compound & space group & case & method & remark & result & observed \\
\hline
AsB3O6 & C2 & - & WC & doubtful: it includes the strain energy of another functional's geometry & formation energy -2.1 eV per atom & - \\
LiInO2 & P63/mmc & - & r²SCAN & - & average volume per atom 14 Å³ per atom & - \\
ZrSiO4 & F222 & - & PBE & - & theoretical lowest direct band-gap energy E_dir 4.842 eV & - \\
Ag2Cu3PdSn2 & Pm & - & r²SCAN & doubtful: it includes the strain energy of another functional's geometry & formation energy 0.0 eV per atom & - \\
6H-GeC & - & initial space group P63mc, form 1 & GFN1-xTB (tight binding) & - & theoretical Eg 3.0 eV & - \\
rock-salt LaS & - & - & PET-OMat-S (machine-learned potential) & - & bulk modulus B0 78 GPa & bulk modulus 83 GPa (fcc) \\
ordered AlP0.5Sb0.5 & P3m1 & - & PBE+D3(BJ) & - & theoretical lowest direct band-gap energy E_dir 0.492 eV & - \\
Sr3HfTiO7 & I4mm & - & PBEsol & - & electron effective mass m* 0.65 m_0 & - \\
CoPt2NiSi4 & Pm & strained +6.75% in shear between [001] and [010] & r²SCAN & - & density of states within about 0.2 eV of the Fermi energy 0.248 states/eV per atom & - \\
CuPt-ordered In0.5Al0.5P & - & - & PBE & - & unit cell dimension a 4.050 Å; length of lattice vector c 19.89 Å; crystallographic density Dx 3.593 g/cm^3; nearest-neighbor distance averaged over all atoms 2.429 Å; shortest P nearest-neighbour distance 2.371 Å; first-shell P bond distance (max.) 2.582 Å & - \\
Ag5PS4Cl2 & Amm2 & (010)-plane biaxial strain: -0.8% & PET-OMat-S (machine-learned potential) & - & average volume per atom 22 Å³ per atom & unstrained Ag5PS4Cl2 (Amm2): volume 21.53 Å³/atom (diffraction) \\
ordered W0.6Mo0.4 & Fmmm & (001)-plane biaxial strain: +1% & PBEsol & - & density of states within about 0.2 eV of the Fermi energy 0.517 states/eV per atom; strain-induced change in total energy 4.914 meV per atom; average in-plane stress (σxx + σyy)/2 (tensile > 0) 5.090 GPa & - \\
In5S5Cl & P21/m & (001) biaxial strain, ε∥ = +2.25%, ε⊥ = 0 & PBE & - & theoretical Eg 1.2 eV & - \\
ZrCo6Ge3Si3 & P-6m2 & - & r²SCAN & - & average volume per atom 12 Å³ per atom & - \\
Zn2SiO4 & I-42d & -3% biaxial strain in the (001) plane & PBE & - & strain-induced change in total energy 8.910 meV per atom; average in-plane stress (σxx + σyy)/2 (tensile > 0) -3.678 GPa & - \\
InAl2P3 & Pmm2 & - & r²SCAN & - & unit cell dimension a 3.964 Å; b-axis lattice constant 11.91 Å; length of lattice vector c 5.608 Å; crystallographic density Dx 3.283 g/cm^3; nearest-neighbor distance averaged over all atoms 2.397 Å; shortest P nearest-neighbour distance 2.361 Å & - \\
cubic K3Sb & Fm-3m & - & r²SCAN & - & wavenumber of the lowest-lying optical phonon at the Brillouin zone centre (negative if imaginary) 62.24 cm-1 & - \\
NiFe & R-3m & -1% [0001] uniaxial strain & PBEsol & - & average lateral strain 0.217 % & - \\
Nb3ReS4Se4 & P3m1 & at 4 GPa & PBE+D3(BJ) & - & density of states within about 0.4 eV of the Fermi energy 0.686 states/eV per atom & - \\
rutile SnO2 & P42/mnm & +1.6% biaxial strain in the (001) plane, other dimensions held & HSE06@PBE & - & theoretical Eg 2.5 eV & unstrained SnO2 (P42/mnm): optical gap 3.63 eV (powder, diffuse reflectance) \\
CdZnO2 & Pmc21 & - & PET-OMat-S (machine-learned potential) & - & average volume per atom 15 Å³ per atom & - \\
NbPO5 & C2/c & - & r²SCAN & - & crystallographic density Dx 3.809 g/cm^3; nearest-neighbor distance averaged over all atoms 1.640 Å; unit cell dimension a 7.461 Å; b-axis lattice constant 7.388 Å; length of lattice vector c 7.414 Å; angle between the a and c axes of the conventional cell 119.5 ° & - \\
Ag2BeSiO4 & Pc & - & r²SCAN & doubtful: it includes the strain energy of another functional's geometry & formation energy -2.0 eV per atom & - \\
gamma-Ba4Ta2O9 & P63/m & (0001)-plane biaxial strain: +2.4% & PBEsol & - & unit cell dimension a 6.192 Å; length of lattice vector c 16.00 Å; crystallographic density Dx 6.597 g/cm^3; nearest-neighbor distance averaged over all atoms 2.151 Å; shortest Ba nearest-neighbour distance 2.621 Å; first-shell Ba bond distance (max.) 3.493 Å & unstrained Ba4Ta2O9 (P63/m): a = 6.189, c = 16.128 Å (diffraction) \\